{"formula": "wurtzite cadmium monosulfide", "sg": "P63mc", "xc": "PET-OMat-S+D3(BJ) (machine-learned potential)", "volume per atom [Å³/atom]": 25.2, "experiment": "volume 25.12 Å³/atom (diffraction)"}
{"formula": "Ti3TaC2", "sg": "R-3m", "xc": "HSEsol+SOC", "calculated E_gap [eV]": 0.00}